Computed values

HfO2 (P3121) by GGA-PBEsol => volume 24.3 Å³ per atom; vs experiment: HfO2 (P21/c): volume = 11.53 Å³/atom (diffraction)